r²SCAN gives orthorhombic lanthanum tantalate(110) surface (film thickness 3.8 Å) an E_vac − E_CBM of 1.39 eV.

PET-OMat-S (machine-learned potential) gives the neutral point defect Mn_P in MnMoP2 (P63/mmc, #194) (32-atom simulation cell, with respect to the elemental phases) an E_form of 2.06 eV.

r²SCAN gives LaCu2Si2 (Fmmm, #69) a Debye temperature Θ_D from the average sound velocity of 437.2 K. In the lab, LaCu2Si2 (I4/mmm) shows a Debye temperature of 410 K (polycrystal, calorimetric, low-temperature specific heat by thermal relaxation).

PET-OMat-S (machine-learned potential) gives the (010) surface of Hf2CoSi2 (C2/m) (5.8 Å film) an E_surf of 2.27 J m-2.

HSE predicts that the (010) surface of Zr2NiS4 (Cm) (3.6 Å film) has a mean nearest-neighbour distance of 2.276 angstrom, a film thickness measured between the outermost atomic centers of 4.234 angstrom and a shortest nearest-neighbor distance of 2.161 angstrom.

GGA-PBEsol gives rock-salt sodium hydride(001) surface (film thickness 9.6 Å) an E_vac − E_CBM of 0.96 eV.

r²SCAN predicts that a neutral N vacancy in Ca2PtAuN (P4/mmm) (30-atom cell) has a maximum atomic displacement in the host lattice of 0.358 angstrom.

GGA-PBEsol gives the neutral point defect Ge_Mn (site 3 of 3) in La2Mn3ZnGe4 (P-4m2, #115) (30-site supercell) an electronic density of states near the Fermi level (within about 0.4 eV) of 0.578 states/eV per atom, a spin polarisation of the electronic states near the Fermi level of -26.69 %, a cell spin magnetic moment of 17.39 Bohr magnetons and a maximum local spin moment of 2.872 Bohr magnetons.

GGA-PBEsol gives BaSrV4Mo2O16 (C2/m, #12) (remark: doubtful: the cell and its end members may not have kept one structure) an enthalpy of mixing ΔH_mix from the P-3m1 end members BaV2MoO8 and SrV2MoO8 of 0.764 meV per atom.

GGA-PBEsol predicts that a thin (10-10)-oriented layer of BaCu2Al (≈7-Å-thick layer with the outermost Cu substituted by Ag, indices in the ordered crystal's lattice basis) (remark: doubtful) has an electronic density of states near the Fermi level (within about 0.2 eV) of 0.556 states/eV per atom.

r²SCAN predicts that the (101) surface of Ta4NbIr5 (P4/mmm) (11.3 Å film) has an E_surf of 2.99 J m-2.

r²SCAN gives the (100) surface of Ba5Mg (C2/m) (6.8 Å film) an E_vac − E_F of 2.41 eV.

r²SCAN predicts that the point defect Yb_Si (site 2 of 2) in moganite (silica) (1 of 12 replaced) has a lattice parameter along the a axis of 13.70 angstrom, a b of 5.126 angstrom, a unit-cell edge length c of 8.825 angstrom, an average bond length at the dopant site (4 nearest neighbors) of 2.024 angstrom and a per-atom volume change ΔV/V_0 of 7.428 %.

r²SCAN gives the neutral point defect V_Pt in SrCaPt (F-43m, #216) (48-site supercell) an average outward relaxation of the first-neighbor shell around the defect of 0.123 angstrom and a maximum atomic displacement in the host lattice of 0.496 angstrom.

BEEF-vdW gives Sc2IrCo (Fm-3m, #225) a calculated E_gap of 0.00 eV.

r2SCAN+rVV10 predicts that V substituting for Mn in MnTe2 (P-3m1) (1 in 9) (remark: doubtful: it includes the strain energy of another functional's geometry) has a ΔE_sub of -0.08 eV.

HSE gives BaMg2Au(11-20) surface (R3m, #160) (film thickness 4.8 Å) an electronic density of states near the Fermi level (within about 0.2 eV) of 0.552 states/eV per atom.

GGA-PBEsol gives Y2Hf2N3(001) surface (C2/m, #12) (film thickness 10.9 Å) an electronic density of states near the Fermi level (within about 0.2 eV) of 0.534 states/eV per atom.

r²SCAN predicts that the neutral point defect V_Pd in Ba4PtPd2 (I-42d, #122) (28-atom simulation cell, with respect to the elemental phases) has an E_form of 0.94 eV.

r²SCAN gives the point defect W_Zn in LiNbO3-type zinc metatitanate (1 of 8 replaced) (remark: doubtful: two programs disagree under PBEsol) a maximum local spin moment of 1.302 Bohr magnetons.

AM05 predicts that the point defect W_Cu in 3R β-CuCNS (1 of 8 replaced) (remark: doubtful: the moment doesn't fit the electron count, so bands are partly filled on this k-mesh) has a cell spin magnetic moment of 0.790 Bohr magnetons and a maximum local spin moment of 0.337 Bohr magnetons.

DFT-LDA gives a (100) slab of Ni3Si (trinickel silicide) (I4/mmm, #139) (film thickness 3.5 Å) an electronic density of states near the Fermi level (within about 0.2 eV) of 0.887 states/eV per atom.

HSE gives P substituting for O (4-fold site) in MgCuVO4 (Cmcm) (1 in 16) a lattice parameter along the a axis of 5.903 angstrom, a b of 8.657 angstrom, a unit-cell edge length c of 6.385 angstrom, an avg. dopant–NN distance of 2.178 angstrom and a per-atom volume change ΔV/V_0 of 5.147 %.

GGA-PBEsol predicts that the point defect Si_B in CrGaB2O6 (R-3, #148) (1 of 8 replaced) has a cell spin magnetic moment of 13 Bohr magnetons and a maximum local spin moment of 3.214 Bohr magnetons.